Computed values

vertical ZrSeS/GaS heterostructure of monolayers by HSE06 with r²SCAN's spin-orbit shift => computed Eg(GaS) 3.30 eV, computed Eg(ZrSeS) 1.38 eV
cubic CaTe(100) with a cubic InSb(110) overlayer by r²SCAN+rVV10 => work of interfacial separation 0.415 J/m^2, d_min (film–substrate) 3.12 angstrom, dipole-induced potential shift at the interface 0.730 eV
Fm-3m SrF2(111) on P63mc CdBr2(0001) [4H polytype] by r²SCAN+rVV10 with HSE06 band edges => valence band offset (SrF2 relative to CdBr2) -1.43 eV, conduction band offset (SrF2 relative to CdBr2) 3.75 eV
Hf5Ti2CuAl (space group Cmmm) by r²SCAN => heat of formation -0.12 eV/atom
Mn3Fe2CoNi3 (space group Cmmm) by r²SCAN => computed band gap 0.00 eV
monoclinic Nb2O5(100) with an orthorhombic SrCaGe(001) overlayer by r²SCAN+rVV10 => work of interfacial separation 1.54 J/m^2, d_min (film–substrate) 2.28 angstrom, dipole-induced potential shift at the interface -2.46 eV
rhombohedral RbHoSe2(10-14) with a trigonal CaMg2N2(0001) overlayer by r²SCAN+rVV10 with HSE06 band edges (remark: 4f levels left out) => valence band offset (CaMg2N2 relative to RbHoSe2) 0.487 eV, conduction band offset (CaMg2N2 relative to RbHoSe2) 1.23 eV
awaruite (FeNi3) by r²SCAN => V/N 10.8 A^3/atom [observed: volume = 11.14 Å³/atom (diffraction)]
corundum-type diindium trioxide by r²SCAN => heat of formation -1.83 eV/atom [observed: formation enthalpy = -925.92 kJ/mol (α, 298 K)]
P6/mmm LaGa2(10-12) on Fm-3m NaBr(100) by r²SCAN+rVV10 (remark: this method failed a lab check: work of separation) => work of interfacial separation 0.561 J/m^2
NaSc6Bi3 (space group P4mm) by r²SCAN+rVV10 (remark: the magnetic order is undecided) => magnetic moment per atom 0.00 μ_B/atom
cubic Cs2TeBr6(100) with a tetragonal WO3(001) overlayer by r²SCAN+rVV10 => work of interfacial separation 0.163 J/m^2, d_min (film–substrate) 3.13 angstrom, dipole-induced potential shift at the interface 0.853 eV
Al5TiO9 (space group P-1) by r²SCAN => highest magnetic moment on any atom 0.64 Bohr magnetons, saturation magnetic polarisation Js 0.00 T, energy advantage of parallel spin alignment over the best alternative arrangement -7 meV per magnetic atom
ordered In0.8Ga0.2N (space group P21) by r²SCAN => calculated density 6.80 g/cc, energy relative to competing phases 13 meV atom⁻¹, cohesive energy of the solid 3.84 eV/atom
Hf3N2 (space group Immm) by r²SCAN+rVV10 => modulus of rigidity (G) 116 GPa, modulus of elasticity 296 GPa
R-3c AlF3(0001) on R-3c TeO3(0001), fit 3 by r²SCAN+rVV10 with HSE06 band edges => valence band offset (AlF3 relative to TeO3) -1.91 eV, conduction band offset (AlF3 relative to TeO3) 5.69 eV
Fm-3m Al(100) on P21/c La2Si2O7(100) by r²SCAN+rVV10 => d_min (film–substrate) 1.79 angstrom, dipole-induced potential shift at the interface 1.09 eV
VW5B3 (space group Cm) by r²SCAN => computed band gap 0.00 eV
rhombohedral B(10-11) covered by D0a Cu3Al(001) by r²SCAN+rVV10 with HSE06 band edges (remark: this method failed a lab check: a barrier's change between two metals on one substrate) => electron Schottky barrier 1.39 eV, hole Schottky barrier 0.667 eV
t-HfO2(101) with an orthorhombic CaSO4(100) overlayer by r²SCAN+rVV10 => work of interfacial separation 1.10 J/m^2, d_min (film–substrate) 2.13 angstrom, dipole-induced potential shift at the interface -0.0145 eV
TiO2(100) [P42/mnm] with a cubic KMgF3(100) overlayer by r²SCAN+rVV10 => work of interfacial separation 0.601 J/m^2, d_min (film–substrate) 1.90 angstrom, dipole-induced potential shift at the interface -0.973 eV
orthorhombic Ag3PS4(100) with a cubic RbCl(110) overlayer, fit 3 by r²SCAN+rVV10 with HSE06 band edges => valence band offset (RbCl relative to Ag3PS4) -2.44 eV, conduction band offset (RbCl relative to Ag3PS4) 1.55 eV
film of Cu on Si(100) by r²SCAN => specific interface energy γi 0.947 J/m^2
cubic CaO(100) covered by cubic TiRu(100) by r²SCAN+rVV10 with HSE06 band edges (remark: this method failed a lab check: a barrier's change between two metals on one substrate) => electron Schottky barrier 1.83 eV, hole Schottky barrier 3.48 eV